First-principles data

We ran DFT (PBEsol) on In2Ti (space group #139) (remark: doubtful) and found that its density of states within about 0.2 eV of the Fermi level is 0.511 states/eV per atom. When In2GaAlO6 (space group P-6m2) (-3% uniaxial strain along [11-20]) is calculated with HSE06+D3(BJ)-ATM, the calculated band gap is 3.8 eV. When Cu3Au-type MnPt3 is calculated with DFT (PBEsol), the density of states within about 0.2 eV of the Fermi level is 0.816 states/eV per atom, the spin polarisation near the Fermi level is 29.72 % and the largest spin moment on one atom is 3.698 μB. Experimentally, MnPt3 (Pm-3m) has an ordered moment of 3.6 μB (Cu3Au type, for Mn, 77 K, atomically ordered). When PO2 (space group #225) is calculated with PET-MAD-S 1.6 (machine-learned potential), the volume is 9 Å³/atom. We ran DFT (PBE) on AlGaNP (space group #25) (biaxially strained by +1% in the (001) plane) (remark: doubtful) and found that its density of states within about 0.2 eV of the Fermi level is 0.026 states/eV per atom. We ran DFT (PBE) on an ultrathin sheet of tantalum diselenide and found that its mean distance to the nearest neighbour is 2.611 Å, its height between the outermost atoms is 3.305 Å, its lattice constant a is 3.502 Å and its mean distance from the Ta site to its 6 nearest neighbours is 2.611 Å. When Al8Cu2Ni5Ir (space group #65) (uniaxially strained by -2.4% along [100]) is calculated with DFT (PBEsol), the lattice constant a is 5.688 Å, the lattice constant b is 8.294 Å, the lattice constant c is 8.280 Å, the density is 7.046 g/cm³, the mean distance to the nearest neighbour is 2.493 Å and the shortest distance from Ni to its first shell of neighbours is 2.459 Å. We ran LDA+U on Cu2BaO2 (space group #141) (biaxially strained by -4.5% in the (100) plane) and found that its mean electron mass is 0.32 m_e. We ran DFT (PBE) on RbCsTeI6 (space group #216) (uniaxially strained by +3% along [001]) and found that its mean electron mass is 0.32 m_e. We ran DFT (PBEsol) on anti-K2NiF4-type Ba4As2O (+2.4% biaxial strain parallel to (100), zero out-of-plane strain) and found that its mean electron mass is 0.21 m_e. We ran MACE-MPA-0 (machine-learned potential) on TaNb3AsP3 (space group Pmm2) (-0.75% uniaxial strain along [100]) and found that its energy relative to the unstrained cell is 0.775 meV/atom and its uniaxial stress, positive in tension is -2.080 GPa. When natisite-type lithium titanium silicate (biaxially strained by +1.5% in the (001) plane) is calculated with DFT (PBE), the volume is 11 Å³/atom. When SnIn (space group #194) (biaxially strained by -0.5% in the (11-20) plane) is calculated with DFT-LDA (remark: doubtful), the density of states within about 0.2 eV of the Fermi level is 0.555 states/eV per atom and the mean Fermi velocity is 10.61 10⁵ m/s. We ran PET-OMAD-S (machine-learned potential) on Ru3LaSi2 (space group #191) (biaxially strained by +1.2% in the (0001) plane) and found that its volume is 16 Å³/atom. In the lab, unstrained Ru3LaSi2 (P63/m) shows a volume of 16.55 Å³/atom (diffraction). When an ultrathin sheet of BiSbSe3 is calculated with optB86b-vdW, the hole mass (harmonic mean over directions) is 0.876 m_e. When PdAg2H2 (space group #139) is calculated with WC, the density of states within about 0.2 eV of the Fermi level is 0.181 states/eV per atom. We ran DFT (PBEsol) on Ga2Al2SiO8 (space group #12) and found that its hole mass (harmonic mean over directions) is 3.284 m_e. We ran SevenNet-l3i5 (machine-learned potential) on SnSiGe2 (space group #115) (biaxially strained by +0.75% in the (100) plane) and found that its volume is 25 Å³/atom. When Bi4CdTe7 (space group #164) is calculated with revPBE (remark: doubtful), the mean electron mass is 0.10 m_e. When TaMoN2 (space group P63/mmc) (+1.5% biaxial strain in the (10-10) plane) is calculated with MACE-MPA-0 (machine-learned potential), the volume is 11 Å³/atom. We ran PBE0@PBE on Ag2Na2Cl3Br (space group Pmm2) (+2.4% biaxial strain in the (001) plane) and found that its calculated smallest direct gap is 4.411 eV. We ran DFT (PBE) on MoLaMgRbO6 (space group #216) (remark: doubtful) and found that its hole mass (harmonic mean over directions) is 1.607 m_e. We ran DFT (PBEsol) on GaIn2P2As (space group #156) (biaxially strained by +1% in the (10-10) plane) and found that its volume is 25 Å³/atom. We ran rev-vdW-DF2 on Pd2TeSe3 (space group #7) (-4.5% biaxial strain parallel to (001), zero out-of-plane strain) and found that its density of states within about 0.4 eV of the Fermi level is 0.536 states/eV per atom, its energy relative to the unstrained cell is 53.41 meV/atom and its mean in-plane stress, positive in tension is -10.25 GPa.